First-principles data

We ran MACE-MPA-0 (machine-learned potential) on Ni3PdCd8 (Pm-3m) and found that its formation energy per atom is 0.04 eV atom⁻¹.
We ran GAM on VSnO4 (I41md) and found that its net magnetization is 0.17 Bohr magnetons per atom.
When cubic Mg6SnS8 (No. 225) is calculated with LDA (remark: doubtful: it includes the strain energy of another functional's geometry), the formation energy per atom is -1.38 eV atom⁻¹.
When tetragonal PtAuAgZn (No. 99) is calculated with PBEsol (remark: without LO-TO splitting), the ω_max(Γ) is 206 cm-1.
When KSeO2F (P21/m) is calculated with HSE06, the lattice constant a is 4.535 Å, the unit cell dimension b is 6.110 Å, the c is 7.380 Å, the volumetric mass density is 2.893 g/cm3, the mean nearest-neighbour distance is 1.925 Å and the ∠(a, c) of the conventional cell is 108.4 °.
We ran HLE16 on In5P3As2 (C2) and found that its computed min. direct gap is 0.697 eV. As measured, In5P3As2 (alloy, F-43m) has a band gap of 0.93 eV (film, 4 K, photoluminescence).
When monoclinic Cd3Nb2O8 (No. 12) is calculated with mTASK (remark: doubtful), the electron effective mass is 2.10 mₑ.
We ran r²SCAN on monoclinic yttrium digermanate (No. 12) and found that its V/N is 14.1 Å³ per atom. Experimentally, Y2Ge2O7 (P41212) has a volume of 13.02 Å³/atom (diffraction).
When Te3Se5O18 (R3) is calculated with r²SCAN+D3(BJ) (remark: doubtful), the directionally averaged hole effective mass (harmonic mean) is 3.524 mₑ.
We ran r²SCAN on cubic W3Hg (No. 223) and found that its computed energy gap is 0.00 eV.
When rhombohedral InGa4As2P3 (No. 160) is calculated with GFN1-xTB (tight binding), the minimum optical phonon frequency ω_min at the Γ point (imaginary modes negative) is 39.02 cm-1.
We ran r²SCAN on rhombohedral Zn7S2Se2Te3 (No. 160) and found that its directionally averaged hole effective mass (harmonic mean) is 0.321 mₑ.
We ran AM05 on orthorhombic Ba4AsBr2Cl3 (No. 44) and found that its directionally averaged hole effective mass (harmonic mean) is 0.784 mₑ and its maximum zone-centre phonon frequency ω_max of the modelled cell is 164.1 cm-1.
When triclinic RbScGeBr5Cl (No. 1) is calculated with PBEsol, the B0 is 13 GPa.
When TiMo4Al3 (I4/mmm) is calculated with PET-OMat-S (machine-learned potential) (remark: doubtful: the cell is unstable against strain in DFT), the C11 is 154.9 GPa, the C12 is 252.9 GPa, the C13 is 128.9 GPa, the C33 is 250.1 GPa and the C44 is 78.79 GPa.
We ran PBEsol on shirokshinite (KNaMg2Si4O10F2) and found that its minimum optical phonon frequency ω_min at the Γ point (imaginary modes negative) is 59.41 cm-1, its relative permittivity εr (electronic contribution, averaged over directions) is 2.489 and its polarization-averaged long-wavelength refractive index is 1.578.
When rhombohedral manganese(II) selenide (No. 166) is calculated with PBEsol, the net magnetization is 0.00 Bohr magnetons per atom.
When orthorhombic BeHg3S2Se2 (No. 42) (+1% biaxial strain parallel to (001)) is calculated with HSE06, the computed energy gap is 1.05 eV.
When hexagonal magnesium boronitride (No. 176) (P = 9 GPa) is calculated with PBEsol, the computed energy gap is 2.31 eV.
We ran PBEsol on hexagonal Hf2GeN (No. 194) (-1.2% biaxial strain parallel to (0001)) (remark: without LO-TO splitting) and found that its ω_max(Γ) is 559 cm-1.
When monoclinic AsSe2 (No. 12) is calculated with rVV10, the minimum optical phonon frequency ω_min at the Γ point (imaginary modes negative) is -69.51 cm-1.
When rhombohedral SrMg2TeO6 (No. 148) (P = 7.5 GPa) is calculated with r²SCAN, the static dielectric constant κ is 10.6.
When CsRbK2Cl4 (P2/m) is calculated with PET-OMat-S+D3(BJ) (machine-learned potential) (remark: without LO-TO splitting), the ω_max(Γ) is 153 cm-1.
We ran r²SCAN on cubic SrCaAuSb (No. 216) (uniaxially strained by +0.75% along [100]) and found that its minimum optical phonon frequency ω_min at the Γ point (imaginary modes negative) is 41.97 cm-1.
We ran r²SCAN on bromellite (beryllia) and found that its lattice constant a is 2.694 Å, its c is 4.376 Å, its volumetric mass density is 3.019 g/cm3, its mean nearest-neighbour distance is 1.645 Å, its shortest O–X distance (X in the first shell) is 1.645 Å and its d_max from O to its first coordination shell is 1.654 Å. Experimentally, it has a = 2.7, c = 4.384 Å (hexagonal) and a density of 2.9 g/cm³ (discontinuous fibre).
We ran r²SCAN+rVV10 on NbVFe2Sb2 (P-4m2) (remark: doubtful: it includes the strain energy of another functional's geometry) and found that its alloy formation enthalpy from the F-43m parent compounds NbFeSb and VFeSb is 16.11 meV per atom.
We ran PBEsol on orthorhombic Rb2ZnSe2 (No. 72) and found that its electron effective mass is 0.22 mₑ.
We ran HSE06 on YAlO2S (P4mm) and found that its V/N is 14.5 Å³ per atom.
When monoclinic Fr2Ga2Sb2O (No. 12) is calculated with r²SCAN (remark: without LO-TO splitting), the ω_max(Γ) is 634 cm-1.
When orthorhombic CoCu5 (No. 65) (same cell size and shape as PdCu5) is calculated with r²SCAN, the mean nearest-neighbour distance is 2.562 Å and the mean Co-site bond distance (CN = 12) is 2.575 Å.
When monoclinic InGa3NAs3 (No. 8) is calculated with PET-OMAD-S (machine-learned potential), the formation energy per atom is -0.13 eV atom⁻¹.
When cubic Cs2KCuF6 (No. 225) is calculated with PBEsol+SOC, the computed energy gap is 1.11 eV.